{"formula": "ScPt2Cu", "sg": "I4/mmm", "xc": "PBEsol", "bulk modulus B [GPa]": 189}
{"formula": "Hf₂TeSe₅", "sg": "Pm", "xc": "r2SCAN+D3(BJ)", "D_calc [g/cm3]": 7.376, "average nearest-neighbor distance ⟨d_NN⟩ [Å]": 2.590, "unit cell dimension a [Å]": 5.407, "cell parameter along the b axis [Å]": 3.770, "unit cell dimension c [Å]": 9.787, "conventional-cell β [degrees]": 97.05}
{"formula": "Rh", "sg": "R3̄m", "xc": "SOGGA", "V/N [Å³/atom]": 13.4, "observed": "Rh (Fm-3m): volume = 13.75 Å³/atom (diffraction)"}
{"formula": "MgRu₂Ge₂ (magnesium ruthenium germanide)", "sg": "I4/mmm", "xc": "PBEsol+DMFT", "maximum PM-phase persistent d-shell moment [μ_B]": 0.033, "largest unscreened (instantaneous) d-shell local moment [μ_B]": 1.420, "quasiparticle mass renormalisation": 1.146}